Q: What does RPBE give for wolframite-type magnesium molybdate (remark: of the electrons alone, at long wavelengths)?
A: The refractive index is 2.15 and the birefringence is 0.276.
When MgMoO4 (C2/m) is measured, the refractive index is 1.82 (powder, at 589 nm, least principal value, grain immersion in white light).

Q: What does r²SCANh give for europium (Im-3m, no. 229)?
A: The volume is 46.1 Å³ per atom.

Task: estimate the GGA-PBE result for Ta5Ge3 (I4/mcm).
Answer: lattice constant a 6.667 Å and lattice constant c 12.101 Å
As measured, it has a = 6.6, c = 12.01 Å (α, tetragonal).

Task: estimate the vdW-DF-cx result for barium manganese arsenide (I4/mmm, no. 139).
Answer: lattice constant a 4.030 Å and lattice constant c 13.087 Å
Measurements on it find a = 4.154, c = 13.415 Å (tetragonal ThCr2Si2-type, 10 K, neutron powder diffraction).

Q: What does HSE give for indium fluoride (R-3c, no. 167)?
A: The volume is 16.4 Å³ per atom.
Experimentally, it has a volume of 15.19 Å³/atom (diffraction).

Task: estimate the PBE+U result for calcite-type iron borate.
Answer: lattice constant a 4.678 Å and lattice constant c 14.742 Å
Experimentally, FeBO3 (R-3c) has a = 4.626, c = 14.493 Å (diffraction).

Task: estimate the LAK result for cesium thiocyanate (Pnma, no. 62).
Answer: calculated least direct gap 4.77 eV

Task: estimate the LC-ωPBE result for KAg2SbS3 (P-1) (on the r2SCAN structure).
Answer: calculated band gap 7.21 eV

Q: What does AM05 give for C15 TaV2 (Fd-3m, no. 227)?
A: The lattice constant a is 7.044 Å.
Measurements on TaV2 (Fd-3m) find a = 7.16 Å (diffraction).

Task: estimate the r²SCAN+rVV10 result for cubic potassium manganese fluoride.
Answer: isotropic shear modulus 31.8 GPa, isotropic Young's modulus 83.4 GPa, isotropic Poisson's ratio 0.309, elastic constant C11 133 GPa, elastic constant C12 42.6 GPa and elastic constant C13 42.6 GPa
When KMnF3 (Pm-3m) is measured, the shear modulus is 30.96 GPa (cubic perovskite, 298 K, Hill average of single-crystal elastic constants, ultrasonic pulse), the Poisson's ratio is 0.294 (perovskite, single crystal, 298 K, Hill average of single-crystal constants, ultrasonic pulse), the C11 is 114.6 GPa (perovskite, single crystal, 298 K, Brillouin light scattering) and the C12 is 40.5 GPa (perovskite, single crystal, 298 K, Brillouin light scattering).

Task: estimate the GGA-PBE result for Tb4GaSbS9 (Aea2, no. 41).
Answer: lattice constant a 13.579 Å, lattice constant b 13.919 Å and lattice constant c 14.244 Å
As measured, Tb4GaSbS9 (Aea2) has a = 13.53, b = 13.85, c = 14.05 Å (293 K, diffraction, on the paper's own axes).

Task: estimate the optB88-vdW result for C12A7 (I-4, no. 82).
Answer: volume 14.7 Å³ per atom